We ran r2SCAN on tetragonal AgAu2W in P4/mmm and found that its computed Eg is 0.00 eV.
We ran MS-PBEl on tetragonal In3Zr in I4/mmm and found that its computed Eg is 0.00 eV.
We ran DD-r2SCANH on wurtzite-stannite CdCu2SiS4 (pressure: 2.5 GPa) and found that its computed Eg is 2.65 eV. As measured, CdCu2SiS4 (wurtz-stannite, Pmn21) at ambient pressure has a band gap of 2.45 eV (300 K, indirect).
We ran HSE06 on tetragonal Au2NiSi in I4/mmm and found that its computed Eg is 0.00 eV.
We ran evGW0@PBEsol on rhombohedral AlIn3Zn2O8 in R-3m and found that its computed Eg is 3.34 eV.
We ran HSE06 on triclinic Rh2Ta in P-1 and found that its computed Eg is 0.00 eV.
We ran r2SCAN+rVV10 on Fe2Mn5CoAl4 in I4mm and found that its computed Eg is 0.00 eV.
We ran r2SCAN on ZrTi2AgIn2 in I4/mmm and found that its computed Eg is 0.00 eV.
When Nb2TiSiC4 in P3m1 (+1.6% uniaxial strain along [11-20]) is calculated with PBEsol, the computed Eg is 0.00 eV.
We ran HISS on monoclinic Sr5BaS2Se4 in C2/m and found that its computed Eg is 3.40 eV.
We ran HSE06 on monoclinic Sc3GaSeTe5 in Pm (remark: doubtful) and found that its computed Eg is 0.30 eV.
When tetragonal Pd3CaB in P4mm is calculated with AM05, the computed Eg is 0.00 eV.
When monoclinic InScK2O4 in P2/m is calculated with HSE06, the computed Eg is 4.50 eV.
We ran vdW-DF3-opt1 on rhombohedral MgSrS2O8 in R-3 and found that its computed Eg is 6.26 eV.
When orthorhombic BiNO2F6 in Cmmm (pressure: 1.5 GPa) is calculated with PBEsol+D3(BJ), the computed Eg is 1.94 eV.
We ran PBEsol+SOC on rhombohedral AlHf2C in R-3m and found that its computed Eg is 0.00 eV.
When MoSTe in P-6m2 is calculated with rVV10, the computed Eg is 0.00 eV.
We ran PBEsol+D3(BJ) on tetragonal Al2InBN4 in P-42m ((001) in-plane biaxial strain of +1%) and found that its computed Eg is 2.04 eV.
When orthorhombic Zn2Cd3Se2Te3 in Imm2 ((010) in-plane biaxial strain of +1%) is calculated with HSE12+SOC, the computed Eg is 1.44 eV.
When SrAl2Te4 in P4/nbm is calculated with HSE06, the computed Eg is 2.00 eV.
We ran M06-SX on CdP2 in Pna21 and found that its computed Eg is 2.15 eV. Measurements on CdP2 (phase not stated) find a band gap of 2.02 eV.
We ran PBEsol+D3(BJ) on tetragonal CuKCl2 in I-42d ((001) in-plane biaxial strain of -0.75%) and found that its computed Eg is 1.08 eV.
When cubic GdBa2SbO6 in Fm-3m is calculated with r2SCAN+SOC, the computed Eg is 4.60 eV. Experimentally, it has a band gap of 4.46 eV (UV-Vis reflectance).
We ran WC on orthorhombic Al2NP in Pmc2_1 (uniaxial strain ε = -4.5% along [010]) and found that its computed Eg is 0.79 eV.